First-principles data

As measured, MoP2 (C2/m) has c = 7.472 Å (X-ray diffraction, on the paper's own axes). When monoclinic molybdenum diphosphide (MoP2) in C2/m, monoclinic (under 12 GPa) is calculated with r²SCAN, the lattice parameter a is 8.336 Å, the cell length b is 3.091 Å, the lattice constant c is 7.379 Å, the volumetric mass density is 6.326 g/cm³, the mean nearest-neighbour distance is 2.350 Å and the min. P–1NN distance is 2.153 Å.

When rhombohedral SrSnSe2 in R-3m, rhombohedral is calculated with r²SCAN, the lattice parameter a is 4.367 Å, the lattice constant c is 21.48 Å, the volumetric mass density is 5.116 g/cm³ and the mean nearest-neighbour distance is 3.081 Å.

We ran r²SCAN on trigonal RbHgScF6 in P312, trigonal and found that its lattice parameter a is 5.905 Å, its volumetric mass density is 4.273 g/cm³ and its mean nearest-neighbour distance is 2.148 Å.

Experimentally, unstrained AlN (2H, P63mc) has a density of 3.26 g/cm³. We ran r²SCAN on rhombohedral aluminium nitride (AlN) in R3m, rhombohedral (uniaxial strain ∥ [0001]: +1.6%) and found that its lattice parameter a is 3.086 Å, its lattice constant c is 38.25 Å, its volumetric mass density is 3.235 g/cm³, its mean nearest-neighbour distance is 1.893 Å, its min. N–1NN distance is 1.891 Å and its distance from N to its farthest first-shell neighbor is 1.916 Å.

When HfO2 (phase not stated) is measured, the density is 10.2 g/cm³. We ran HSE on t-hafnium(IV) oxide and found that its lattice parameter a is 3.556 Å, its lattice constant c is 5.152 Å, its volumetric mass density is 10.73 g/cm³, its mean nearest-neighbour distance is 2.053 Å, its min. O–1NN distance is 2.053 Å and its distance from O to its farthest first-shell neighbor is 2.053 Å.

We ran r²SCAN on orthorhombic Ca2MgPAs in Cmc2_1, orthorhombic and found that its lattice parameter a is 4.220 Å, its cell length b is 15.95 Å, its lattice constant c is 7.294 Å, its volumetric mass density is 2.845 g/cm³ and its mean nearest-neighbour distance is 2.709 Å.

In the lab, unstrained Ti2CSi (P63/mmc) shows a = 3.047, c = 12.804 Å (powder XRD). We ran r²SCAN on Ti2CSi in P63/mmc (+0.5% biaxial strain in the (0001) plane) and found that its lattice parameter a is 3.063 Å, its lattice constant c is 12.75 Å, its volumetric mass density is 4.355 g/cm³, its mean nearest-neighbour distance is 2.261 Å, its min. Si–1NN distance is 2.682 Å and its distance from Si to its farthest first-shell neighbor is 2.682 Å.

We ran r²SCAN on monoclinic Ba2Cu2Cd2S5 in C2/m, monoclinic and found that its lattice parameter a is 14.72 Å, its cell length b is 4.102 Å, its lattice constant c is 9.206 Å, its volumetric mass density is 5.131 g/cm³, its mean nearest-neighbour distance is 2.525 Å and its conventional unit-cell parameter β is 113.6 degrees.

We ran r²SCAN+D3(BJ) on monoclinic ditin trioxide (Sn2O3) in C2/m, monoclinic (biaxial ε∥ = +2%, (001) plane) and found that its lattice parameter a is 14.87 Å, its cell length b is 3.278 Å, its lattice constant c is 7.999 Å, its volumetric mass density is 5.820 g/cm³, its mean nearest-neighbour distance is 2.073 Å and its min. O–1NN distance is 2.036 Å.

When tetragonal MoRu5Al4 in P4/mmm, tetragonal is calculated with r²SCAN, the lattice parameter a is 2.992 Å, the lattice constant c is 15.14 Å, the volumetric mass density is 8.688 g/cm³ and the mean nearest-neighbour distance is 2.587 Å.

When trigonal Zr3Se4Te2 in P-3m1, trigonal is calculated with r²SCAN+rVV10, the lattice parameter a is 3.852 Å, the lattice constant c is 19.20 Å, the volumetric mass density is 5.686 g/cm³ and the mean nearest-neighbour distance is 2.737 Å.

When orthorhombic Cr2Mn in Cmcm, orthorhombic (biaxial ε∥ = +1.6%, (010) plane) is calculated with r²SCAN, the lattice parameter a is 2.853 Å, the cell length b is 11.72 Å, the lattice constant c is 4.039 Å, the volumetric mass density is 7.819 g/cm³, the mean nearest-neighbour distance is 2.389 Å and the min. Mn–1NN distance is 2.413 Å.

When orthorhombic aluminium(II) oxide (AlO) in Immm, orthorhombic is calculated with r²SCAN, the lattice parameter a is 3.255 Å, the cell length b is 3.711 Å, the lattice constant c is 8.303 Å, the volumetric mass density is 2.846 g/cm³, the mean nearest-neighbour distance is 1.888 Å and the average distance from Al to its 4 nearest neighbors is 1.919 Å.

We ran HSE on InAsO3 in R3m and found that its lattice parameter a is 5.811 Å, its lattice constant c is 8.031 Å, its volumetric mass density is 5.043 g/cm³ and its mean nearest-neighbour distance is 1.856 Å.

We ran r²SCAN on tetragonal VW2 in I4/mmm, tetragonal and found that its lattice parameter a is 3.106 Å, its lattice constant c is 9.286 Å, its volumetric mass density is 15.52 g/cm³ and its mean nearest-neighbour distance is 2.676 Å.

When trigonal CsCdTlCl6 in P312, trigonal is calculated with r²SCAN, the lattice parameter a is 6.805 Å, the lattice constant c is 7.843 Å, the volumetric mass density is 3.497 g/cm³, the mean nearest-neighbour distance is 2.715 Å, the min. Cs–1NN distance is 3.493 Å and the distance from Cs to its farthest first-shell neighbor is 3.493 Å.

We ran r²SCAN on CdF2 in Pnma (remark: doubtful: two programs disagree under PBEsol) and found that its lattice parameter a is 5.831 Å.

We ran r²SCAN on monoclinic In5Al3N8 in Cm, monoclinic and found that its lattice parameter a is 22.06 Å, its cell length b is 3.347 Å, its lattice constant c is 5.852 Å, its volumetric mass density is 5.919 g/cm³, its mean nearest-neighbour distance is 1.987 Å and its conventional unit-cell parameter β is 95.11 degrees.

When tetragonal Ir4Co in I4/m, tetragonal is calculated with r²SCAN, the lattice parameter a is 5.991 Å, the lattice constant c is 3.803 Å, the volumetric mass density is 20.14 g/cm³, the mean nearest-neighbour distance is 2.656 Å and the average distance from Co to its 12 nearest neighbors is 2.677 Å.

We ran r²SCAN+D3(BJ) on monoclinic Hf2SnPtSe8 in P2/m, monoclinic (uniaxial strain ∥ [100]: -1.2%) and found that its lattice parameter a is 6.388 Å, its cell length b is 3.762 Å, its lattice constant c is 12.34 Å, its volumetric mass density is 7.295 g/cm³, its mean nearest-neighbour distance is 2.622 Å and its min. Se–1NN distance is 2.543 Å.

We ran r²SCAN on NbB4 in C2/m and found that its lattice parameter a is 5.947 Å, its cell length b is 5.881 Å, its lattice constant c is 3.028 Å, its volumetric mass density is 4.960 g/cm³, its mean nearest-neighbour distance is 1.905 Å and its average distance from Nb to its 12 nearest neighbors is 2.340 Å.

As measured, unstrained Pt (fcc, Fm-3m) has a = 3.924 Å. As measured, unstrained Pt (native platinum, Fm-3m) has a density of 21.45 g/cm³. When cubic platinum (Pt) in Fm-3m, cubic (uniaxial strain ∥ [111]: +1%) is calculated with r²SCAN, the lattice parameter a is 3.943 Å, the volumetric mass density is 21.14 g/cm³, the mean nearest-neighbour distance is 2.775 Å, the min. Pt–1NN distance is 2.775 Å, the distance from Pt to its farthest first-shell neighbor is 2.801 Å and the mean transverse normal strain is -0.383 %.

We ran r²SCAN on Ba2AuO2Br in R-3m and found that its lattice parameter a is 4.340 Å, its lattice constant c is 29.91 Å, its volumetric mass density is 5.958 g/cm³ and its mean nearest-neighbour distance is 2.436 Å.

When monoclinic MgZn5S2Se4 in Cm, monoclinic is calculated with r²SCAN, the lattice parameter a is 20.60 Å, the cell length b is 3.972 Å, the lattice constant c is 6.515 Å, the volumetric mass density is 4.555 g/cm³, the mean nearest-neighbour distance is 2.401 Å and the conventional unit-cell parameter β is 90.11 degrees.